Calculated properties

rhombohedral Ga6InP6Sb (space group R3m) / PET-OMat-S (machine-learned potential) / ΔHf: -0.31 eV per atom
cubic LuCu6N8 (space group Fm-3m), keeping the LuCu6O8 lattice / SevenNet-l3i5 (machine-learned potential) / bulk modulus B: 143 GPa
tetragonal MgZr2Pt9 (space group P4/mmm), (110) in-plane biaxial strain of +2%, no out-of-plane cell relaxation / PBEsol / theoretical band gap: 0.00 eV
trigonal Nb3Co8Zn (space group P3m1) / HSE06 / theoretical band gap: 0.00 eV
tetragonal Mn2Ga5 (space group P4/mbm), under biaxial strain of -4.5% in the (001) plane / HSE06 / D(E) averaged from about 0.4 eV below to about 0.4 eV above EF: 0.297 states/eV per atom / spin polarisation near the Fermi level: -14.52 % / largest single-site spin moment (m_max): 3.447 μB; vs observed: unstrained Mn2Ga5 (P4/mbm): ordered moment 1.777 μB (for Mn, neutron diffraction)
Bi2RuAlO6 (space group R-3m), on the lattice of Bi2RuFeO6 / rSCAN / D(E) averaged from about 0.2 eV below to about 0.2 eV above EF: 0.298 states/eV per atom / spin polarisation near the Fermi level: -100 % / largest single-site spin moment (m_max): 0.790 μB
rhombohedral BaGa2PbO6 (space group R-3) / PBEsol / me*: 0.37 m₀
Co3Ga (space group Pm-3m) / WC / theoretical band gap: 0.00 eV
cubic Cu6SnTeS8 (space group F-43m) / PBEsol / volume per atom: 18.7 A^3/atom
monoclinic K2CP2 (space group C2/m) / RPA@r2SCAN / ΔHf: -0.24 eV per atom
Ag2SnPbTe4 (space group Fmm2) / PBEsol (remark: without LO-TO splitting) / highest optical phonon frequency at Γ: 171 cm^-1
orthorhombic gallium(III) oxide (space group Pbca) / HSE06 / theoretical lowest direct bandgap: 4.500 eV; vs observed: Ga2O3 (β, C2/m): smallest direct gap 4.9 eV (ARPES)
cubic ZrPdCuIn (space group F-43m) / PET-OMat-S (machine-learned potential) / bulk modulus B: 127 GPa
C16H10ZnN4O2 (space group P-1), at 3 GPa / HSE06+D3(BJ) / theoretical band gap: 3.19 eV
tetragonal Ta4V3W (space group P4/mmm) / PET-OMAD-S (machine-learned potential) / Hill shear modulus: 30.09 GPa / aggregate Young's modulus Y (VRH): 85.56 GPa / single-crystal elastic constant C11: 234.8 GPa / single-crystal elastic constant C12: 154.3 GPa / single-crystal elastic constant C13: 156.5 GPa / single-crystal elastic constant C33: 236.0 GPa
monoclinic Pt5Se9Te (space group Cm), -2.4% uniaxial strain parallel to [001] / r2SCAN+D3(BJ) / D(E) averaged from about 0.4 eV below to about 0.4 eV above EF: 0.252 states/eV per atom / energy relative to the unstrained structure: 2.542 meV per atom / uniaxial tensile stress (negative in compression): -1.558 GPa
monoclinic Hf2NbVO8F2 (space group Cm), under 2 GPa / PBEsol / volume per atom: 13.6 A^3/atom
orthorhombic Nb2W2CN2 (space group Imm2) / WC / D(E) averaged from about 0.2 eV below to about 0.2 eV above EF: 0.360 states/eV per atom
monoclinic C7H4BrNO (space group P2_1) / rVV10 (remark: doubtful) / harmonic average of the effective mass of holes over crystal directions: 6.915 m₀
rhombohedral HfNF (space group R-3m) / r2SCAN / single-crystal elastic constant C13: 141.6 GPa / single-crystal elastic constant C33: 254.8 GPa / single-crystal elastic constant C44: 102.8 GPa / Voigt-Reuss-Hill Poisson ratio ν_VRH: 0.344 / longitudinal acoustic velocity (polycrystalline average): 5.362 km s⁻¹ / vt (polycrystal): 2.613 km s⁻¹
Sc6CoNi (space group Cmmm) / r2SCAN / D(E) averaged from about 0.4 eV below to about 0.4 eV above EF: 0.818 states/eV per atom / spin polarisation near the Fermi level: 34.78 % / largest single-site spin moment (m_max): 1.288 μB
HfTiS4 (space group P-3m1) / HISS+SOC / theoretical band gap: 1.25 eV
trigonal TiV2SSe5 (space group P3m1) / PBEsol+DMFT / largest long-lived d-shell local moment in the paramagnetic state: 0.821 μB / largest unscreened (instantaneous) d-shell local moment: 1.959 μB / mass enhancement factor: 1.713
davemaoite (calcium metasilicate) (space group Pm-3m), -3% uniaxial strain parallel to [001] / PBEsol+D3 / harmonic average of the effective mass of holes over crystal directions: 0.862 m₀ / energy relative to the unstrained structure: 8.828 meV per atom / uniaxial tensile stress (negative in compression): -10.69 GPa
rhombohedral Bi3SbTe6 (space group R3m) / rev-vdW-DF2 / volume per atom: 34.2 A^3/atom
monoclinic PbTeS4 (space group P2/m) / MS0 / theoretical band gap: 0.00 eV
fcc Ar (space group Fm-3m), +0.8% biaxial strain in the (111) plane / HSE06+D3 / theoretical lowest direct bandgap: 10.18 eV / energy relative to the unstrained structure: -0.410 meV per atom / mean in-plane stress σ∥ (positive = tensile): 0.036 GPa; vs observed: unstrained Ar (fcc, Fm-3m): band gap 14.2 eV
hexagonal CsY2TlTe4 (space group P-6m2), under biaxial strain of +2.4% in the (0001) plane / PET-OMat-S (machine-learned potential) / volume per atom: 38.8 A^3/atom
C10H8As3O6V (space group C2) / LDA / theoretical band gap: 1.69 eV
tetragonal Pb3RuFe2O9 (space group P4/mmm) / vdW-DF-cx / D(E) averaged from about 0.4 eV below to about 0.4 eV above EF: 0.441 states/eV per atom / spin polarisation near the Fermi level: -23.24 % / largest single-site spin moment (m_max): 2.801 μB
trigonal lithium hexafluoromolybdate(IV) (space group P312), under biaxial strain of -0.5% in the (0001) plane / WC / net magnetization: 0.22 Bohr magnetons per atom
hexagonal CHF3 (space group P6_3), under 3 GPa / PET-OMat-S+D3(BJ) (machine-learned potential) / volume per atom: 10.2 A^3/atom